{"compound": "211 MAX phase Zr2AlC", "method": "DFT-HSE06", "remark": "without LO-TO splitting", "highest Γ-point phonon frequency [cm^-1]": 589}
{"compound": "tetragonal TiZrV2Si2", "space_group": "I4mm", "method": "DFT-r2SCAN", "remark": "without LO-TO splitting", "highest Γ-point phonon frequency [cm^-1]": 398}
{"compound": "orthorhombic CuGeO3", "system": "uniaxial strain ∥ [010]: -0.5%", "experiment": "unstrained CuGeO3 (Pmma): highest zone-centre phonon = 879 cm⁻¹ (Raman scattering)", "method": "rVV10", "remark": "not the ground state; without LO-TO splitting", "highest Γ-point phonon frequency [cm^-1]": 784}
{"compound": "trigonal MgCd5Se6", "space_group": "P3m1", "method": "DFT-PBEsol", "remark": "without LO-TO splitting", "highest Γ-point phonon frequency [cm^-1]": 292}
{"compound": "orthorhombic CdMg3S3Se", "space_group": "Pmm2", "method": "DFT-r2SCAN", "remark": "without LO-TO splitting", "highest Γ-point phonon frequency [cm^-1]": 383}
{"compound": "hexagonal W3Te4", "space_group": "P6_3/m", "system": "constrained to the Nb3Te4 lattice", "method": "DFT-PBEsol", "remark": "without LO-TO splitting", "highest Γ-point phonon frequency [cm^-1]": 199}
{"compound": "Pd8Al", "space_group": "I4/mmm", "method": "DFT-PBEsol", "remark": "without LO-TO splitting", "highest Γ-point phonon frequency [cm^-1]": 236}
{"compound": "tetragonal CdIn2GeN4", "space_group": "I-42m", "method": "PET-MAD-S 1.6+D3(BJ) (machine-learned potential)", "remark": "without LO-TO splitting", "highest Γ-point phonon frequency [cm^-1]": 697}
{"compound": "trigonal Sc3Zn2Ga", "space_group": "P-3m1", "method": "PET-OMat-S (machine-learned potential)", "remark": "without LO-TO splitting", "highest Γ-point phonon frequency [cm^-1]": 230}
{"compound": "orthorhombic Ca3SeC3", "space_group": "Cmmm", "system": "uniaxial strain ∥ [010]: +1.5%", "method": "PBEsol+D4", "remark": "without LO-TO splitting", "highest Γ-point phonon frequency [cm^-1]": 1661}
{"compound": "cubic VCoSi", "space_group": "F-43m", "system": "(001) plane strained biaxially by +1.6%", "method": "DFT (LDA)", "remark": "without LO-TO splitting", "highest Γ-point phonon frequency [cm^-1]": 381}
{"compound": "Mo2TiSi3", "space_group": "Amm2", "system": "-0.75% uniaxial strain along [010]", "method": "DFT-PBEsol", "remark": "without LO-TO splitting", "highest Γ-point phonon frequency [cm^-1]": 396}
{"compound": "rhombohedral MgSn4Se5", "space_group": "R-3m", "system": "(0001) plane strained biaxially by +0.5%", "method": "DFT-PBEsol", "remark": "without LO-TO splitting", "highest Γ-point phonon frequency [cm^-1]": 224}
{"compound": "AgCuCdSiTe4", "space_group": "I-4", "system": "-1% biaxial strain in the (110) plane", "method": "DFT-HSE06", "remark": "without LO-TO splitting", "highest Γ-point phonon frequency [cm^-1]": 364}
{"compound": "tetragonal Nb3VMo4", "space_group": "P4/mmm", "method": "DFT-r2SCAN", "remark": "without LO-TO splitting", "highest Γ-point phonon frequency [cm^-1]": 305}
{"compound": "orthorhombic Mg3TaN3", "space_group": "Cmcm", "method": "DFT-PBEsol", "remark": "without LO-TO splitting", "highest Γ-point phonon frequency [cm^-1]": 847}
{"compound": "monoclinic GaCl2I", "space_group": "C2/m", "system": "at 3 GPa", "method": "rVV10", "remark": "without LO-TO splitting", "highest Γ-point phonon frequency [cm^-1]": 393}
{"compound": "cubic BeO2", "space_group": "Pa-3", "method": "PET-OMat-S (machine-learned potential)", "remark": "without LO-TO splitting", "highest Γ-point phonon frequency [cm^-1]": 894}
{"compound": "trigonal Cd4HgZnTe6", "space_group": "P3m1", "method": "MACE-MPA-0 (machine-learned potential)", "remark": "without LO-TO splitting", "highest Γ-point phonon frequency [cm^-1]": 160}
{"compound": "rhombohedral InGaN2", "space_group": "R-3m", "system": "at 3 GPa", "method": "DFT-r2SCAN", "remark": "without LO-TO splitting", "highest Γ-point phonon frequency [cm^-1]": 603}
{"compound": "rhombohedral PbSnSSe", "space_group": "R3m", "method": "PET-MAD-S 1.6 (machine-learned potential)", "remark": "without LO-TO splitting", "highest Γ-point phonon frequency [cm^-1]": 177}
{"compound": "orthorhombic CuInSSe", "space_group": "I2_12_12_1", "system": "uniaxial strain ∥ [001]: -2.25%", "method": "CHGNet 0.3.0 (machine-learned potential)", "remark": "without LO-TO splitting", "highest Γ-point phonon frequency [cm^-1]": 227}
{"compound": "hexagonal Cu3C", "space_group": "P6_322", "method": "DFT-PBEsol", "remark": "without LO-TO splitting", "highest Γ-point phonon frequency [cm^-1]": 636}
{"compound": "monoclinic BaBeGeO4", "space_group": "Cm", "system": "constrained to the BaBeSiO4 lattice", "method": "DFT-r2SCAN", "remark": "without LO-TO splitting", "highest Γ-point phonon frequency [cm^-1]": 941}
{"compound": "antiperovskite Co3InN", "method": "DFT-HSE06", "remark": "without LO-TO splitting", "highest Γ-point phonon frequency [cm^-1]": 580}
{"compound": "orthorhombic GeTe2", "space_group": "Fdd2", "system": "(001) plane strained biaxially by -1.5%", "method": "DFT-r2SCAN", "remark": "without LO-TO splitting", "highest Γ-point phonon frequency [cm^-1]": 262}
{"compound": "tetragonal FeSb2", "space_group": "I4/mcm", "experiment": "FeSb2 (orthorhombic Pnnm): highest zone-centre phonon = 269.1 cm⁻¹ (single crystal, 295 K, infrared reflectance)", "method": "DFT-HSE06", "remark": "without LO-TO splitting", "highest Γ-point phonon frequency [cm^-1]": 173}
{"compound": "Li2InGaSe4", "space_group": "I-4", "method": "DFT-r2SCAN", "remark": "without LO-TO splitting", "highest Γ-point phonon frequency [cm^-1]": 351}
{"compound": "cubic VCr2", "space_group": "Fd-3m", "method": "DFT-r2SCAN", "remark": "without LO-TO splitting", "highest Γ-point phonon frequency [cm^-1]": 466}
{"compound": "tetragonal MgIn2Se4", "space_group": "I-42m", "system": "(110) plane strained biaxially by -0.8%", "method": "DFT-r2SCAN", "remark": "without LO-TO splitting", "highest Γ-point phonon frequency [cm^-1]": 287}
{"compound": "antiperovskite Lu3AlC", "method": "DFT-HSE06", "remark": "without LO-TO splitting", "highest Γ-point phonon frequency [cm^-1]": 409}
{"compound": "tetragonal CdZnGe2Bi4", "space_group": "I-4", "method": "optB88-vdW", "remark": "without LO-TO splitting", "highest Γ-point phonon frequency [cm^-1]": 172}